Crystal; Space group; System; lab value; Functional; Remark; Result
CdGaSbTe; R3m; -; -; HSE12; -; "calculated largest gap near E_F 0.997 eV; calculated HOMO-LUMO gap 0.997 eV"
AuF₅Mg; P-1; Fe(Mg) center, substitution level 1/4; -; DFT-HSE06; doubtful: two programs disagree under PBEsol; calculated largest gap near E_F 1.937 eV
AsGaIn₃P₃; Amm2; -; -; DFT-HSE06; -; "calculated largest gap near E_F 1.211 eV; calculated HOMO-LUMO gap 1.211 eV"
CdGa₄O₇; C2/c; -; -; DFT-HSE06; -; "calculated largest gap near E_F 3.836 eV; calculated HOMO-LUMO gap 3.836 eV"
AsFeO₄; C2; -; AsFeO4 (P21/c): ordered moment 4.01 μB (for Fe, 4.2 K, time-of-flight neutron powder diffraction); DD-RSH-CAM; -; "calculated largest gap near E_F 7.689 eV; calculated HOMO-LUMO gap 7.689 eV; largest local magnetic moment (spin contribution) 4.281 μB"
Al₃As₂GaP₂; P3m1; As(P)⁰ center (next to 4 Al), calculated in a cell of 32 atoms; -; DFT (LDA); -; "calculated largest gap near E_F 1.248 eV; calculated HOMO-LUMO gap 1.248 eV"
CsAgO; I4/mmm; neutral O interstitial, 36-atom cell; -; DD-PBE0; doubtful; calculated largest gap near E_F 2.339 eV
perovskite CaO₃Sn; -; Se(O) center (next to 2 Ca and 2 Sn), substitution level 1/24; undoped CaO3Sn (orthorhombic perovskite, Pnma): band gap 4.4 eV; DFT-r2SCAN; -; "calculated largest gap near E_F 2.363 eV; calculated HOMO-LUMO gap 2.363 eV"
InS; -; sheet; -; DFT-r2SCAN; -; "calculated largest gap near E_F 2.118 eV; calculated HOMO-LUMO gap 2.118 eV"
Bi₃SbSe₃; P2₁/m; -; -; DFT-HSE06; -; "calculated largest gap near E_F 0.748 eV; calculated HOMO-LUMO gap 0.748 eV"
Ba₅P₄; Cmce; -; -; DD-r2SCANH; -; "calculated largest gap near E_F 1.746 eV; calculated HOMO-LUMO gap 1.746 eV"
CdMgSSe; Cm; -; -; DFT (LDA); -; "calculated largest gap near E_F 1.383 eV; calculated HOMO-LUMO gap 1.383 eV"
N₃Sr₃V; Cmcm; -; -; GW (G₀W₀@r2SCAN); -; "calculated largest gap near E_F 1.352 eV; calculated HOMO-LUMO gap 1.352 eV"
Cd2Zn3SSe4; R3m; -; -; DFT-HSE06; -; "calculated largest gap near E_F 1.824 eV; calculated HOMO-LUMO gap 1.824 eV"
CaHK₃O₈P₂; C2/m; -; -; DFT-HSE06; -; "calculated largest gap near E_F 6.796 eV; calculated HOMO-LUMO gap 6.796 eV"
AlAs₇Ga₇Sb; R3m; -; -; DFT-HSE06; -; "calculated largest gap near E_F 0.522 eV; calculated HOMO-LUMO gap 0.522 eV"
BaH2TeO2F4; Pmn21; Bi substituting for Te, 1 in 4; undoped BaH2TeO2F4 (Pmn21): optical gap 5.9 eV; RS-DDH; -; "calculated largest gap near E_F 4.499 eV; calculated HOMO-LUMO gap 3.310 eV; cell spin magnetic moment 1 μB; largest local magnetic moment (spin contribution) 0.176 μB"
double perovskite Ba₂O₆SbY; -; Bi(Sb) center, substitution level 1/4; -; HSE12; -; "calculated largest gap near E_F 4.381 eV; calculated HOMO-LUMO gap 4.381 eV"
α-Cu3V2O8; P-1; Te substituting for V, 1 in 4; undoped Cu3V2O8 (P-1): band gap 2.18 eV (powder, diffuse reflectance); DFT-HSE06; -; "calculated largest gap near E_F 2.114 eV; calculated HOMO-LUMO gap 0.332 eV; cell spin magnetic moment 5 μB; largest local magnetic moment (spin contribution) 0.741 μB"
CuTa2O6; P-1; Hf substituting for Ta, 1 in 8; undoped CuTa2O6 (phase not stated): band gap 2.4 eV; HISS; "not the ground state; doubtful"; calculated largest gap near E_F 2.806 eV
Al₇As₈Ga; Amm2; -; -; DFT-PBEsol; -; "calculated largest gap near E_F 1.337 eV; calculated HOMO-LUMO gap 1.337 eV"
AsCsNa₂; Pmmn; -; -; HISS; -; "calculated largest gap near E_F 0.962 eV; calculated HOMO-LUMO gap 0.962 eV"
AgBi₂ClSe₃; P2₁/m; S(Cl) center, substitution level 1/4; -; TASK; -; "calculated largest gap near E_F 1.302 eV; calculated HOMO-LUMO gap 0.000 eV"
CdSnZn2O4; Pm; neutral Cd-on-Zn antisite (site 2 of 2), 32-atom cell; -; HSE06+D3(BJ); doubtful: a label or description may not fit the structure that was computed; "calculated largest gap near E_F 1.206 eV; calculated HOMO-LUMO gap 1.206 eV"